Calculated properties

r2SCAN run on Y₆P₅Bi (space group C2/m) finished: V/N = 24 Å^3/atom
PET-OMat-S (machine-learned potential) run on Hf₃Pd₂Si₄ (space group C2/m) finished: V/N = 17 Å^3/atom
HSE06 run on ordered Cd₀.₅Hg₀.₅S (space group Pna2₁) finished: V/N = 26 Å^3/atom
r2SCAN run on Zr4Pd2Bi5Sb (space group Fmm2) finished: V/N = 24 Å^3/atom
PET-MAD-S 1.6 (machine-learned potential) run on WCa₃N₃ (space group P6₃/m) finished: V/N = 17 Å^3/atom
PBEsol run on InAlPt₂Ta₂ (space group P4̄m2) finished: V/N = 19 Å^3/atom
PBEsol run on Sr3As2 (space group P-3m1) finished: V/N = 32 Å^3/atom
PBEsol run on V3Ir (space group Fm-3m) finished: V/N = 13 Å^3/atom [experiment: V3Ir (Pm-3n): volume = 13.70 Å³/atom (diffraction)]
WC run on KHBr2 (space group I4/mcm) finished: V/N = 27 Å^3/atom
SevenNet-l3i5 (machine-learned potential) run on K₂Na₂Ag₂SbBi (space group Pm) finished: V/N = 32 Å^3/atom
MACE-MPA-0 (machine-learned potential) run on Y3PtPd2In3 (space group P-62m) finished: V/N = 22 Å^3/atom
MACE-MPA-0 (machine-learned potential) run on LaScRhSi2 (space group I-4m2) finished: V/N = 20 Å^3/atom
PBEsol run on CoBaTe₂O₈ (space group C2/m) finished: V/N = 16 Å^3/atom
PET-MAD-S 1.6 (machine-learned potential) run on AlPt₅ (space group Cmmm) finished: V/N = 15 Å^3/atom
PBEsol run on Ta (space group P6₃/mmc) finished: V/N = 18 Å^3/atom [experiment: Ta (P-421m): volume = 18.41 Å³/atom (diffraction)]
PBEsol run on Pd2Au4InSn7 (space group P1) finished: V/N = 23 Å^3/atom
r2SCAN+rVV10 run on PtNiRu₆W₄ (space group P1) finished: V/N = 14 Å^3/atom
r2SCAN+D3(BJ) run on CuGeO₃ (space group C2/m) (remark: not the ground state) finished: V/N = 11 Å^3/atom [experiment: CuGeO3 (Pmma): volume = 11.95 Å³/atom (diffraction)]
EAM (force field) run on L12 Pt₃Ti finished: V/N = 15 Å^3/atom [experiment: volume = 14.80 Å³/atom (diffraction)]
MACE-MPA-0 (machine-learned potential) run on Mn3V2PtC2 (space group Cm) finished: V/N = 11 Å^3/atom
MACE-MPA-0 (machine-learned potential) run on ZnPt₃V₂ (space group P4/mmm) finished: V/N = 14 Å^3/atom
PET-OMAD-S (machine-learned potential) run on CdZn2STe2 (space group Imm2) finished: V/N = 27 Å^3/atom
r2SCAN run on Hf₃Ba₃As₂P₄ (space group P1̄) finished: V/N = 25 Å^3/atom
vdW-DF3-opt1 run on Sn₄AuCo (space group P4/mmm) finished: V/N = 22 Å^3/atom
r2SCAN+rVV10 run on PbBiHgHf₆ (space group P6̄) finished: V/N = 22 Å^3/atom
r2SCAN run on BaSnRhGe2 (space group Fmm2) finished: V/N = 23 Å^3/atom
PET-OMat-S+D3(BJ) (machine-learned potential) run on WMg₄Te₃O₁₆ (space group C2) finished: V/N = 11 Å^3/atom
PET-OMat-S (machine-learned potential) run on RuRhCo3 (space group Cm) finished: V/N = 12 Å^3/atom
SevenNet-l3i5 (machine-learned potential) run on CuAu₃ (space group P6₃/mmc) finished: V/N = 17 Å^3/atom [experiment: CuAu3 (Pm-3m): volume = 15.58 Å³/atom (diffraction)]
HSE06 run on B₂CS (space group I4̄2d) finished: V/N = 9 Å^3/atom
LDA run on rock-salt MgSe (space group Fm-3m) finished: V/N = 20 Å^3/atom
SevenNet-l3i5 (machine-learned potential) run on Al₄InN₂P₃ (space group R3m) finished: V/N = 17 Å^3/atom